Calculated properties

* tetragonal Na2CaUF8 (#119): r2SCAN+U formation energy per atom -3.77 eV/atom
* monoclinic Ba3Zn2In3 (#12): DFT (r2SCAN) calculated E_gap 0.00 eV
* orthorhombic MgHgSnS4 (#74): DFT (r2SCAN) volume 22.4 Å3/atom
* rhombohedral UNH (#166): DFT (r2SCAN) distance between the nearest uranium and nitrogen atoms 2.26 angstrom, distance between the nearest uranium and hydrogen atoms 2.36 angstrom
* cubic Fe2RhSi (#216): r2SCAN with spin–orbit coupling mL(Rh) with spins along the a direction 0.008 Bohr magnetons
* orthorhombic V6Cr5Mn (#71): DFT (r2SCAN) V 3d PDOS at EF (states/eV/V atom) 0.86, Cr 3d PDOS at EF (states/eV/Cr atom) 0.55, Mn 3d PDOS at EF (states/eV/Mn atom) 0.43
* orthorhombic Ta2Ru3Rh3 (#47): DFT (r2SCAN) 450 nm reflectance 63 %, 550 nm reflectance 58 %, 633 nm reflectance 56 %, 650 nm reflectance 55 %
* monoclinic Tl3AgTe2 (#14): r2SCAN+rVV10 number of electrons in occupied 6s states per Tl atom 1.8, normalized first moment of the occupied Tl 6s projected density of states about the VBM -5.02 eV, number of electrons in occupied 6p states per Tl atom 1.2, number of electrons in occupied 4d states per Ag atom 9.9, normalized first moment of the occupied Ag 4d projected density of states about the VBM -3.98 eV, number of electrons in occupied 5s states per Te atom 1.8
* hexagonal SrCuOSe (#186): DFT (r2SCAN) formation energy per atom -1.55 eV/atom
* orthorhombic BaThS3 (#62): r2SCAN+rVV10 volume 27.1 Å3/atom
* orthorhombic LaFeO3 (Pnma): r2SCAN+U ⟨q_Bader⟩(La) 2.15 e, ⟨q_Bader⟩(Fe) 1.89 e, ⟨q_Bader⟩(O) -1.35 e
* C12H17NO7 (C2): r2SCAN+rVV10 electron effective mass at 22° from the normal to the ab plane 5.1 mₑ, [10−1]-direction electron mass 18 mₑ, me* along b 24 mₑ
* hexagonal ScPtP (#189): DFT (r2SCAN) bandgap calculated with spin–orbit coupling (SOC) 0.00 eV
* orthorhombic HfIrCu (#63), 193Ir Mössbauer spectrum: DFT (r2SCAN) chemical isomer shift of Ir relative to iridium metal 1.78 mm/s
* triclinic C2H9N4O4PS (#2): r2SCAN+rVV10 volume 9.9 Å3/atom; vs experiment: volume 10.34 Å³/atom (295 K, diffraction)
* orthorhombic calcium dialuminate (#31): r2SCAN shifted to the HSE06 gap refractive index in the long-wavelength limit 1.59, clamped-ion dielectric permittivity ε(∞) 2.53, refractive index at 589 nm 1.61, zero-frequency electronic birefringence Δn(0) 0.013, optical anisotropy Δn (589 nm) 0.014, reciprocal dispersive power 57; vs experiment: CaAl4O7 (C2/c): refractive index 1.64 (single crystal, approximate, 0.4% Nd); CaAl4O7 (monoclinic, C2/c): size of the birefringence 0.035 (single crystal, at 589 nm)
* Mg14HfBi (P-6m2): DFT (r2SCAN) absolute value of the nuclear quadrupole coupling constant of bismuth 86.2 MHz, position of the highest-frequency peak in the bismuth NQR spectrum 14.4 MHz
* NbMnRuIr (F-43m): DFT (r2SCAN) DOS at the Fermi level (SOC included) 0.16 per eV per atom, spin-orbit-corrected cohesive energy E_coh 5.98 eV/atom
* cubic Ta3Nb (#225): DFT (r2SCAN) incompressibility 196 GPa
* orthorhombic BaTi2F11 (#46): DFT (r2SCAN) volume 17.5 Å3/atom
* orthorhombic Rb3OCl (#62): r2SCAN+rVV10 energy above hull (E_hull) 0.0 meV atom⁻¹, E_coh 2.93 eV/atom, density ρ 3.59 g/cc
* cubic HfMn4Sn (#216): DFT (r2SCAN) D(EF) 0.68 per eV per atom
* tetragonal Pa2MoO6 (#139): DFT (r2SCAN) effective mass of holes in the a–b plane 3.0 mₑ
* tetragonal BaSc2Bi2O (#123): r2SCAN+rVV10 incompressibility 59 GPa
* VMoSi (P-62m): DFT (r2SCAN) D(EF) 0.31 per eV per atom
* hexagonal La3CoIn3Ge2 (#189): DFT (r2SCAN) plasma frequency ωp 1.91 eV, square root of the mean-square Fermi velocity 3.26 ×10⁵ m/s, product of electrical resistivity ρ and carrier mean free path λ 46.8 ×10⁻¹⁶ Ω m², smallest intraband plasma frequency 1.79 eV, highest plasma frequency ωp in any direction 2.14 eV, ρλ along the most favorable axis 37.1 ×10⁻¹⁶ Ω m²
* monoclinic Bi3ScS6 (#11): r2SCAN+rVV10 distance between the nearest bismuth and sulfur atoms 2.62 angstrom, distance between the nearest scandium and sulfur atoms 2.67 angstrom
* monoclinic La2PdGe (#11): DFT (r2SCAN) worst-axis resistivity scaling figure of merit ρ0 × λ 92.2 ×10⁻¹⁶ Ω m²
* orthorhombic SrPtZn2 (#63): DFT (r2SCAN) small-sphere absorption in water over the 400–700 nm range 25 μm²/μm³, small-sphere absorption in water over the 700–1350 nm range 5.6 μm²/μm³
* orthorhombic ZnVO3 (#63): r2SCAN+U electron effective mass 2.30 mₑ
* orthorhombic RbPuTeBr2 (#63): r2SCAN+rVV10 site-resolved magnetic moment (Pu) 4.80 Bohr magnetons, site-resolved magnetic moment (Te) -0.11 Bohr magnetons
* triclinic Eu2GeO4(CO3) (#2): DFT (r2SCAN) hole effective density of states (Nv) at 300 K 3.2e+20 cm⁻³, VB1–VB2 splitting in the spin channel of the VBM 0.02 eV, splitting between the highest spin-up and highest spin-down valence states 0.15 eV